With PBEsol, we obtain for alpha-UB2C a volume per atom of 10 Å^3/atom.
With r2SCAN, we obtain for monoclinic lutetium monogermanide (space group P21/m, no. 11) a volume per atom of 21 Å^3/atom.
With PBEsol, we obtain for orthorhombic MnAu2Sn6 (space group Immm, no. 71) a volume per atom of 24 Å^3/atom.
Calculations on tetragonal HfMn4P2 (space group P42/mnm, no. 136) with r2SCAN yield a volume per atom of 12 Å^3/atom.
With r2SCAN, we obtain for monoclinic Cd4Zn2Se5Te (space group Cm, no. 8) a volume per atom of 28 Å^3/atom.
With EAM (force field), we obtain for tetragonal PtNi6Cu (space group P4/mmm, no. 123) a volume per atom of 11 Å^3/atom.
Calculations on OsHBr2Cl4 (space group C2/m) with rev-vdW-DF2 yield a volume per atom of 24 Å^3/atom.
Calculations on tetragonal Hf3ScAs2 (space group P-4m2, no. 115) with LDA yield a volume per atom of 18 Å^3/atom.
With PET-OMAD-S (machine-learned potential), we obtain for cubic TaMo3 (space group Fm-3m, no. 225) a volume per atom of 16 Å^3/atom.
Calculations on orthorhombic Cs2AgAuBr3Cl3 (space group Fmm2, no. 42) with PBEsol yield a volume per atom of 31 Å^3/atom.
With HSE06, we obtain for LuSc2CuO6 (space group P-1) a volume per atom of 11 Å^3/atom.
Calculations on orthorhombic Pb6Te3SeS2 (space group Pmmm, no. 47) with PET-OMat-S (machine-learned potential) yield a volume per atom of 32 Å^3/atom.
Calculations on CeRh3B (space group Pm-3m) with SevenNet-0 (machine-learned potential) yield a volume per atom of 15 Å^3/atom. Experiment gives it a volume of 14.56 Å³/atom (diffraction).
Calculations on tetragonal AuAlTe2 (space group I-42d, no. 122) with PBEsol yield a volume per atom of 29 Å^3/atom.
Calculations on orthorhombic Ca3Zn (space group Pnma, no. 62) with r2SCAN yield a volume per atom of 34 Å^3/atom.
With PBEsol, we obtain for tetragonal MgEr2 (space group I4/mmm, no. 139) a volume per atom of 29 Å^3/atom.
With SevenNet-l3i5 (machine-learned potential), we obtain for tetragonal Co4PdAl5 (space group P4/mmm, no. 123) a volume per atom of 12 Å^3/atom.
With MS0, we obtain for tetragonal Ta3NbW4 (space group I4mm, no. 107) a volume per atom of 16 Å^3/atom.
With PBEsol, we obtain for hexagonal CdB2 (space group P6/mmm, no. 191) a volume per atom of 11 Å^3/atom.
With SevenNet-0 (machine-learned potential), we obtain for tetragonal Fe5Al4Si (space group P4/mmm, no. 123) a volume per atom of 12 Å^3/atom.
Calculations on orthorhombic Au3Ag3In2 (space group Pmmm, no. 47) with HSE06 yield a volume per atom of 19 Å^3/atom.
Calculations on monoclinic CaRhSn2 (space group P21/m, no. 11) with r2SCAN yield a volume per atom of 22 Å^3/atom.
Calculations on orthorhombic LuZn2 (space group Imma, no. 74) with PBEsol yield a volume per atom of 18 Å^3/atom.
Calculations on tetragonal rubidium calcium fluoride (space group P4/mbm, no. 127) with PET-MAD-S 1.6 (machine-learned potential) yield a volume per atom of 18 Å^3/atom. Measurements on RbCaF3 (Pm-3m) find a volume of 17.56 Å³/atom (diffraction).
With r2SCAN, we obtain for hexagonal GaAl2C (space group P63/mmc, no. 194) a volume per atom of 13 Å^3/atom.
With PET-OMat-S (machine-learned potential), we obtain for orthorhombic La3Mn4Sn4 (space group Immm, no. 71) (remark: not the ground state) a volume per atom of 24 Å^3/atom.
With r2SCAN, we obtain for tetragonal Mg4NbPd5 (space group P4/mmm, no. 123) a volume per atom of 16 Å^3/atom.
Calculations on orthorhombic Ta4W3 (space group Fmmm, no. 69) with PET-MAD-S 1.6 (machine-learned potential) yield a volume per atom of 17 Å^3/atom.
Calculations on cubic V14PdIr (space group Pm-3m, no. 221) with mBEEF yield a volume per atom of 13 Å^3/atom.
Calculations on orthorhombic SrLaAu3 (space group Cmcm, no. 63) with r2SCAN yield a volume per atom of 27 Å^3/atom.
With r²SCAN+SOC, we obtain for monoclinic In2Al2P3Sb (space group Cm, no. 8) a volume per atom of 25 Å^3/atom.
Calculations on zinc-blende BeS (space group F-43m) with r2SCAN yield a volume per atom of 14 Å^3/atom.